CoC4N3 [R-3c]; r²SCAN+rVV10; volume 10.5 A^3/atom
NaPrPb₆ [P6₃/mmc, no. 194]; r2SCAN; volume 29.7 A^3/atom
SnSi2Br4 [P-3m1]; r²SCAN+rVV10; volume 29.6 A^3/atom
BeSiN₂ [Cmmm, no. 65]; r2SCAN; volume 8.6 A^3/atom [experiment: BeSiN2 (Pna21): volume 8.36 Å³/atom (diffraction)]
La₂Cu₉Al₈ [R-3m, no. 166]; r2SCAN; volume 15.5 A^3/atom
Rb3Co2O5 [Ama2]; r²SCAN+U; volume 19.9 A^3/atom
NaIO3 [Pnma]; PBE; volume 15.9 A^3/atom [experiment: volume 14.94 Å³/atom (diffraction)]
Sc₃Co₄Si₄ [Immm, no. 71], spin-restricted; r2SCAN; volume 13.8 A^3/atom
ZnCo(SeO₃)₂ [P2₁/c, no. 14]; r²SCAN+U; volume 11.4 A^3/atom
EuPSe₃ [P2₁/c, no. 14]; PBE; volume 26.8 A^3/atom [experiment: volume 26.50 Å³/atom (diffraction)]
GdRhF₆ [R-3, no. 148]; r2SCAN; volume 14.9 A^3/atom
Rb₃YO₃ [C2/m, no. 12]; r²SCAN+rVV10; volume 23.3 A^3/atom
Ni3Be [P4/mmm], no spin; r2SCAN; volume 9.5 A^3/atom
Mg₂Mn₂AsBr₅ [P-3m1, no. 164]; r²SCAN+U+rVV10; volume 25.4 A^3/atom
monoclinic Nb₆C₅ [C2/m, no. 12]; r2SCAN; volume 12.2 A^3/atom [experiment: volume 12.00 Å³/atom (diffraction)]
CaPdTe [P6₃mc, no. 186]; PBE; volume 24.4 A^3/atom
MnTiO3 [R3c]; r²SCAN+U; volume 10.8 A^3/atom [experiment: MnTiO3 (R-3): volume 10.89 Å³/atom (diffraction)]
K2ReI6 [P21/c]; r2SCAN; volume 40.6 A^3/atom [experiment: K2ReI6 (Pc): volume 38.75 Å³/atom (295 K, diffraction)]
Ra2LaBiO6 [C2/m]; r2SCAN; volume 17.6 A^3/atom
Mo3O5F [Pmn21]; PBE; volume 11.4 A^3/atom
NaGdS₂ [R-3m, no. 166]; PBE; volume 23.5 A^3/atom [experiment: volume 23.11 Å³/atom (304 K, diffraction)]
V₃Tc₂F₁₅ [P1, no. 1]; r²SCAN+U; volume 15.3 A^3/atom
Fe₃Co₄Ga [Im-3m, no. 229]; PBE; volume 11.7 A^3/atom
HfIr₃ [P6₃/mmc, no. 194]; PBE; volume 15.7 A^3/atom [experiment: HfIr3 (Pm-3m): volume 15.23 Å³/atom (diffraction)]
natrojarosite (NaFe₃(SO₄)₂(OH)₆); r2SCAN; volume 9.8 A^3/atom [experiment: volume 9.81 Å³/atom (220 K, diffraction)]
Mn₂Co₃Sb [P-3m1, no. 164]; r2SCAN; volume 12.7 A^3/atom
CsNiO2 [I4/mcm]; r2SCAN; volume 17.1 A^3/atom
Cs₂NiFeO₄ [C2, no. 5]; r²SCAN+U; volume 18.1 A^3/atom
NaGaBr₂Cl₂ [Fmm2, no. 42]; r2SCAN; volume 31.3 A^3/atom
RbSbF6 [R-3]; PBE0; volume 17.7 A^3/atom
MgNiZn₂ [Fm-3m, no. 225]; r2SCAN; volume 13.6 A^3/atom
Cu₃S₄ [P-4, no. 81]; PBE; volume 18.8 A^3/atom